According to GLLB-SC, rhombohedral Ge3SiO8 [R-3] has a calculated lowest direct bandgap of 3.485 eV. According to DFT (PBE), orthorhombic NaLiGa2Se4 [C222_1] (uniaxial [010] strain of +0.5%) has a harmonic average of the effective mass of holes over crystal directions of 1.211 mₑ. At the DFT (PBEsol) level, trigonal CdZnO2 [P3m1] (biaxial ε_∥ = +2.4%, (0001) plane) shows a mean atomic volume of 14 Å³/atom. According to DFT-LDA, t-tellurium (biaxial ε_∥ = +3.6%, (0001) plane) has a softest optical mode frequency at q = 0 (negative if unstable) of 85.30 cm-1. According to DFT-LDA, orthorhombic Pb2SnTiO6 [Pmm2] ((001) plane strained biaxially by +1.6%, remaining dimensions unchanged) has an electron effective mass of 0.77 mₑ. At the DFT (PBE) level, B6P [R-3m] (at 4.5 GPa) shows a calculated lowest direct bandgap of 2.511 eV. At the r2SCAN meta-GGA level, zinc-blende SiGe shows a mean atomic volume of 21 Å³/atom. According to MACE-MPA-0 (machine-learned potential), monoclinic Nb3PtSi4 [Pm] has a formation energy from the elements of -0.4 eV per atom. At the revPBE+D3(BJ) level, rock-salt lanthanum monoarsenide (remark: without LO-TO splitting) shows a highest phonon wavenumber at q = 0 (without LO–TO splitting) of 143 cm-1. At the PET-OMat-S (machine-learned potential) level, trigonal Hg8S3Se3Te2 [P3m1] shows a mean atomic volume of 31 Å³/atom. According to DFT (PBE), palladium has a bulk elastic modulus of 168 GPa. As measured, it has a bulk modulus of 180.8 GPa (fcc). According to SevenNet-l3i5 (machine-learned potential), tetragonal CaAl2TiO6 [I-42m] has a softest optical mode frequency at q = 0 (negative if unstable) of -287.4 cm-1. According to DFT (PBEsol), trigonal ReRu [P3m1] has a DOS near E_F (about ±0.2 eV) of 0.750 states/eV per atom. At the HSEsol level, cubic dirubidium hexafluoromanganate (biaxial ε_∥ = +0.8%, (111) plane) shows a net magnetic moment μ of 0.3 μB per atom. At the DFT (PBE) level, tetragonal Na2Ti2Sb2O [I4/mmm] (biaxial ε_∥ = +3.6%, (110) plane) shows a relative change in the (110) interplanar spacing of -2.647 %. According to r2SCAN meta-GGA, orthorhombic HfTi2NbSi4 [Pmmm] (biaxial ε_∥ = +1.2%, (001) plane) has a unit cell dimension a of 3.701 Å, a length of lattice vector b of 4.551 Å, a length of lattice vector c of 7.484 Å, a volumetric mass density of 6.316 g cm⁻³, an average nearest-neighbour interatomic distance of 2.621 Å and a shortest bond length from Nb to its first coordination sphere of 2.607 Å. At the DFT (PBEsol) level, trigonal CoAgGa [P3m1] (ferromagnetic) shows a mean atomic volume of 14 Å³/atom. According to DFT (PBEsol), tetragonal SnWO5 [I4mm] (at 2 gigapascals) has a unit cell dimension a of 5.274 Å, a length of lattice vector c of 9.160 Å, a volumetric mass density of 4.986 g cm⁻³, an average nearest-neighbour interatomic distance of 1.846 Å, a shortest bond length from Sn to its first coordination sphere of 1.969 Å and a maximum distance from Sn to its first-shell neighbors of 1.988 Å. According to HSE03, a two-dimensional crystal of NiClI (in-plane strain: +1%, biaxial) has a net magnetic moment μ of 0.7 μB per atom. According to LAK, orthorhombic ZnHf2O5 [Cmcm] (remark: doubtful) has a harmonic average of the effective mass of holes over crystal directions of 2.932 mₑ. According to PBE+D3(BJ), monoclinic Sb4S3Se3 [P2_1/m] ((001) plane strained biaxially by +1%, remaining dimensions unchanged) has a calculated lowest direct bandgap of 0.920 eV. In experiments on Sb4S3Se3 (alloy, Pnma), the band gap is 1.33 eV (nanostructure, optical absorption). According to DFT (PBEsol), columbite titania has a softest optical mode frequency at q = 0 (negative if unstable) of 147.0 cm-1, a one-third of the trace of the high-frequency dielectric tensor of 7.510 and a mean long-wavelength refractive index of 2.740. As measured, TiO2 (phase not stated) has a refractive index of 2.72 (powder, at 589 nm, pigment). As measured, TiO2 (rutile, P42/mnm) has an electronic permittivity of 7.37 (weighted mean over directions). According to DFT (PBEsol), trigonal LuTiSeO6 [P312] (at 12 gigapascals) has a calculated electronic band gap of 0.0 eV. At the r2SCAN meta-GGA level, orthorhombic CoNi3Si8 [Pmmm] (biaxial ε_∥ = +2%, (001) plane) shows a DOS near E_F (about ±0.4 eV) of 0.174 states/eV per atom, a strain energy per atom of 9.741 meV per atom and a mean in-plane stress σ_∥ (positive = tensile) of 5.925 GPa. According to DFT (PBE), monoclinic TaNbN2 [C2/m] (uniaxial [100] strain of -2.4%) has a mean atomic volume of 11 Å³/atom. At the DFT-LDA level, trigonal zirconium(IV) telluride [P-3m1] (at 2 gigapascals) shows a DOS near E_F (about ±0.2 eV) of 0.347 states/eV per atom and an avg. Fermi velocity v_F of 5.856 10⁵ m/s. At the HSE06 hybrid DFT level, trigonal W2SSe3 [P3m1] shows a calculated lowest direct bandgap of 1.766 eV. According to DFT (PBE), rhombohedral SnLa2TiO6 [R-3] (remark: without LO-TO splitting) has a highest phonon wavenumber at q = 0 (without LO–TO splitting) of 603 cm-1. At the WC level, trigonal Zn2SSe [P3m1] (at 1.5 gigapascals) shows a calculated lowest direct bandgap of 1.503 eV. At the PBE+D3(BJ) level, hexagonal NbWS2Se2 [P-6m2] (at 1 gigapascals) shows a DOS near E_F (about ±0.2 eV) of 0.478 states/eV per atom. At the DFT (PBE) level, t-zirconium oxide shows an ε_s of 91. In the lab, it shows a static permittivity of 26 (tetragonal, ceramic, 298 K, at 100 kHz). At the DFT (PBEsol) level, cubic SiGe3C4 [P-43m] (+2% [001] uniaxial strain, lateral dimensions fixed) shows a calculated lowest direct bandgap of 1.563 eV.